First-principles data

Calculations on a neutral indium-site vacancy (site 2 of 2) in monoclinic Sc2In3GaN6 in C2/m (36 atoms per supercell) with DD-PBE0 (remark: doubtful: the cells may differ in a second way, such as a distortion that only some of them made, so their differences needn't come from the stated change) yield a theoretical widest band gap in the vicinity of the Fermi level of 1.060 eV and a theoretical occupied-unoccupied gap of 0.000 eV.
With HISS+SOC, we obtain for a neutral sulfur-site vacancy (site 2 of 4) in rhombohedral Mg3Pb4S7 in R-3m (42 atoms per supercell) a theoretical widest band gap in the vicinity of the Fermi level of 0.365 eV and a theoretical occupied-unoccupied gap of 0.365 eV.
With DFT-PBEsol, we obtain for cobalt substituting for nickel in tetragonal MgTiNi2Sb2 in I-42d (substitution level 1/8) (remark: doubtful: it relaxed to a cell whose proportions differ from the given one's by over 8%) a theoretical widest band gap in the vicinity of the Fermi level of 0.419 eV and a theoretical occupied-unoccupied gap of 0.000 eV. As measured, undoped MgTiNi2Sb2 (alloy, F-43m) has a band gap of 0.22 eV (thermal activation of electrical conductivity).
With DFT-HSE06, we obtain for Bi substituting for Ag in chalcopyrite AgAlS2 in I-42d (1 in 8) a theoretical widest band gap in the vicinity of the Fermi level of 1.338 eV and a theoretical occupied-unoccupied gap of 1.181 eV. Experimentally, undoped AgAlS2 (chalcopyrite, I-42d) has a band gap of 3.13 eV.